First-principles data

Compound & Symmetry & System & Theory & Average volume per atom [A^3/atom] & measured \\
\hline
fluorite-type PtGa₂ & Fm3̄m, No. 225 & +0.8% biaxial strain parallel to (001) & vdW-DF-cx & 17.9 & unstrained PtGa2 (Fm-3m): volume 17.21 Å³/atom (diffraction) \\